Computed values

| compound | space group | method | remark | result | lab value |
|---|---|---|---|---|---|
| Li$_{2}$Rh$_{3}$In$_{2}$ | R-3m | r2SCAN+rVV10 | - | net magnetic moment μ 0.00 Bohr magnetons per atom | - |
| TaOI$_{3}$ (tantalum oxide triiodide) | C2/m | r2SCAN+D4 | - | atomic volume 31.9 Å³ per atom | - |
| Li$_{3}$NbTe$_{4}$ | P-43m | r2SCAN meta-GGA | - | atomic volume 36.5 Å³ per atom | - |
| LiIrIn4 | Cmme | r2SCAN meta-GGA | - | atomic volume 21.7 Å³ per atom | - |
| Li3GdBr6 | No. 5 | r2SCAN+rVV10 | the magnetic order is undecided | largest atom-resolved magnetic moment 6.97 Bohr magnetons; spontaneous magnetization 0.32 T; min(E$_{non}$-FM) − E$_{FM}$ 0.0 meV per magnetic atom | - |
| low quartz (silicon dioxide) | - | r2SCAN+U | - | atomic volume 12.6 Å³ per atom | volume 12.58 Å³/atom (diffraction) |
| SmAu4In | No. 216 | r2SCAN meta-GGA | 4f levels left out | calculated bandgap 0.00 eV | - |
| Ni$_{5}$V$_{2}$O$_{8}$F$_{4}$ | P-1 | r2SCAN+rVV10 | - | calculated bandgap 2.30 eV | - |
| Be$_{2}$(SO$_{4}$)F$_{2}$ | I-42m | DD-r2SCANH | - | DD-r2SCANH minimum direct gap minus fundamental gap 0.09 eV | - |
| K$_{9}$Mn$_{2}$As$_{2}$F$_{7}$ | I4/mmm | r2SCAN meta-GGA | - | largest atom-resolved magnetic moment 3.81 Bohr magnetons; spontaneous magnetization 0.00 T; absolute spin polarisation at the Fermi level 0.0 %; min(E$_{non}$-FM) − E$_{FM}$ -533 meV per magnetic atom | - |
| GdFeNi$_{4}$ | P-6m2 | r2SCAN meta-GGA | - | density 9.02 g/cc; energy relative to competing phases 41 meV/atom; atomisation energy per atom 4.76 eV per atom; DOS(E$_{F}$) 0.72 per eV per atom | - |
| RbMgAuSe$_{2}$ | Cmme | r2SCAN meta-GGA | - | net magnetic moment μ 0.00 Bohr magnetons per atom | - |
| LaPtH$_{5}$ | P2$_{1}$ | r2SCAN meta-GGA | - | heat of formation -0.53 eV per atom | - |
| CsBaBi | P-62m | r2SCAN+rVV10 | - | density 5.47 g/cc; energy relative to competing phases 85 meV/atom; atomisation energy per atom 2.70 eV per atom | - |
| Heusler LiRhGa$_{2}$ | - | r2SCAN meta-GGA | - | density 7.64 g/cc; energy relative to competing phases -10 meV/atom; atomisation energy per atom 3.75 eV per atom; DOS(E$_{F}$) 0.34 per eV per atom | - |
| NbSeOF7 | P1 | r2SCAN+D4 | - | heat of formation -2.60 eV per atom | - |